When Br4CaLi2 (space group Cmmm) is calculated with r2SCAN, the calculated band-gap energy is 5.39 eV.

When MgZn2P2 (space group P-3m1) is calculated with HSE06, the calculated band-gap energy is 1.19 eV.

We ran HSE06 with spin-orbit coupling on B1 PbS and found that its calculated band-gap energy is 0.30 eV. In the lab, it shows a band gap of 0.41 eV (powder, diffuse reflectance).

When pseudowollastonite-type BaGeO3 (space group C2/c) is calculated with HSE06, the calculated band-gap energy is 5.43 eV.

When Ho2O7Ti2 pyrochlore is calculated with r2SCAN (remark: 4f levels left out), the calculated band-gap energy is 3.27 eV.

When BaO3Zn2 (space group Cmc2_1) is calculated with r2SCANh, the calculated band-gap energy is 3.29 eV.

We ran GW (G0W0 from r2SCAN) on chalcopyrite MgP2Si (start: r²SCAN) and found that its calculated band-gap energy is 2.29 eV. When it is measured, the band gap is 2.34 eV (chalcopyrite, UV-vis-NIR transmittance).

When BiCl6Er (space group Amm2) is calculated with HSE06 (remark: 4f levels left out), the calculated band-gap energy is 4.08 eV.

When Bi4H2OSr8 (space group I4/mmm) is calculated with HSE06, the calculated band-gap energy is 1.50 eV.

When Ru2Tb5Te2 (space group Cmcm) is calculated with HSE06 (remark: 4f levels left out), the calculated band-gap energy is 0.00 eV.

When GeHfO5Sr (space group C2/c) is calculated with HSE06, the calculated band-gap energy is 5.43 eV.

When perovskite CrMn2O6Sb is calculated with HSE06, the calculated band-gap energy is 3.47 eV.